DFT results

LDA run on anti-CdCl2-type Cs2O, +2.4% equibiaxial strain in (0001) finished: cell volume per atom = 31.4 Å³/atom; vs measured: unstrained Cs2O (R-3m): volume = 33.10 Å³/atom (diffraction)
PET-OMAD-S (machine-learned potential) run on Al4CuRu [P4/mmm, #123] finished: cell volume per atom = 16.3 Å³/atom